compound	symmetry	system	method	remark	result	experimental value
cubic IrFe₃O₆	Ia3̄	-	r²SCAN	-	net magnetization after relaxing the spin orientations 0.00 T; stabilisation of the most favourable collinear or non-collinear magnetic structure with respect to FM 180 meV per magnetic atom	-
orthorhombic Re₂Si	Pbam	-	r²SCAN	-	bulk modulus 316 GPa	-
Mo3Mn2C	I4/mmm	-	r²SCAN	-	bulk modulus 151 GPa	-
tetragonal Al₈Fe₃Cr	P4₂/mnm	-	r²SCAN	-	bulk modulus 120 GPa	-
rhombohedral W₂₈Ti₂₁C₃₄	R3	-	r²SCAN	-	volume 11.3 Å^3/atom	-
BiNi2TiO6	C2	-	r²SCAN+U+rVV10	-	formation energy per atom -1.72 eV/atom	-
trigonal Sn₃Al₂N₄	P3m1	-	r²SCAN+rVV10	-	formation energy per atom -0.69 eV/atom	-
tetragonal WNF	P4/nmm	-	r²SCAN	-	volume 11.8 Å^3/atom	-
tetragonal BiNi₂Sc₅	I4/mcm	spin polarisation off	r²SCAN	-	crystallographic density Dx 5.60 g cm⁻³; cohesive energy Ec 4.44 eV/atom; density of states at the Fermi energy 1.153 per eV per atom	-
orthorhombic MgAuO₅N	Pbca	spin polarisation off	r²SCAN+rVV10	-	theoretical band gap 2.20 eV	-
monoclinic VMn₂S₄	C2/m	-	r²SCAN+rVV10	-	crystallographic density Dx 3.92 g cm⁻³; formation energy ΔEcp relative to the most competing phases 18 meV per atom; cohesive energy Ec 4.53 eV/atom; density of states at the Fermi energy 0.21 per eV per atom	-
Sc2V3Sb4	Cm	-	r²SCAN+rVV10	-	formation energy per atom -0.61 eV/atom	-
tetragonal Nb₆MnO₄	P4/mmm	-	PBEsol	-	formation energy per atom -1.46 eV/atom	-
triclinic Mo₂Zr₂Si	P1̄	-	r²SCAN	-	formation energy per atom -0.41 eV/atom	-
orthorhombic silicon dioxide (SiO₂)	Cmc2₁	(111) facet	r²SCAN+rVV10	may be polar	γ_surf 1.66 J/m²	SiO2 (phase not stated): mean surface energy 0.287 J/m² (surface free energy in vacuo)
tetragonal GaNi₆Co	P4/mmm	-	r²SCAN	-	crystallographic density Dx 9.19 g cm⁻³; formation energy ΔEcp relative to the most competing phases 11 meV per atom; cohesive energy Ec 4.57 eV/atom; density of states at the Fermi energy 0.69 per eV per atom	-
monoclinic Be₂GeON₂	C2	-	r²SCAN	-	volume 8.4 Å^3/atom	-
monoclinic TiTeF₈	P2₁	-	r²SCAN+rVV10	-	crystallographic density Dx 3.84 g cm⁻³; formation energy ΔEcp relative to the most competing phases 17 meV per atom; cohesive energy Ec 4.40 eV/atom	-
trigonal bismuthyl iodide (BiOI)	P3m1	-	r²SCAN+rVV10	-	volume 25.0 Å^3/atom	BiOI (P4/nmm): volume 24.16 Å³/atom (diffraction)
tetragonal Ca₄P₂Te	I4̄2d	(112) facet	r²SCAN	-	γ_surf 0.76 J/m²	-
tetragonal Ta₂Sc₂N	P4/nmm	-	r²SCAN	-	volume 16.9 Å^3/atom	-
tetragonal lithium tetrahydroborate (LiBH₄)	P4₂/m	(301) facet	r²SCAN	perhaps lowered by a distortion	γ_surf 0.06 J/m²	-
monoclinic Ni₃EuN₃	C2/c	-	r²SCAN+rVV10	-	formation energy per atom -0.28 eV/atom	-
monoclinic tellurium(II) oxide (TeO)	P2₁	-	r²SCAN+rVV10	-	theoretical band gap 0.75 eV	-
β-tellurium(IV) oxide	-	-	r²SCAN	-	G 17 GPa; elastic modulus (E) 42 GPa	TeO2 (P41212): Young's modulus 45 GPa; TeO2 (tetragonal, P41212): shear modulus 20.42 GPa (293 K, Hill average from single-crystal constants, ultrasonic pulse)
La3Ag3Al2	P21/m	-	r²SCAN	the magnetic order is undecided	highest magnetic moment on any atom 0.15 Bohr magnetons; magnetization 0.02 T; magnitude of the spin polarisation of the Fermi-level density of states 2 %; energy change from FM to the most stable non-FM ordering 0.0 meV per magnetic atom	-
tetragonal copper(II) ferrite	-	transition: Curie	HSE06 fit to orders	-	mean-field estimate of the Curie point from Jij fitted to HSE06 spin-configuration energies 195 K; Weiss temperature θ from exchange constants fitted to HSE06 spin-configuration energies -19 K; magnon bandwidth from HSE06 energy mapping 133 meV; magnon stiffness by total-energy mapping with HSE06 21 meV Å²	-
face-centered cubic iridium	-	-	r²SCAN	-	bulk modulus 380 GPa	bulk modulus 371 GPa (fcc, 298 K, annealed)
orthorhombic VGa₃O₆	Pna2₁	-	r²SCAN+U	-	volume 10.3 Å^3/atom	-
TaNb2Se5	P1	-	r²SCAN+rVV10	-	crystallographic density Dx 7.70 g cm⁻³; formation energy ΔEcp relative to the most competing phases 15 meV per atom; cohesive energy Ec 5.42 eV/atom; density of states at the Fermi energy 0.12 per eV per atom	-
orthorhombic perovskite sodium metaantimonate	-	(121) facet	r²SCAN	-	γ_surf 1.41 J/m²	-
orthorhombic WPtO₄	Cmmm	-	B3LYP	-	net magnetization 0.00 μ_B/atom	-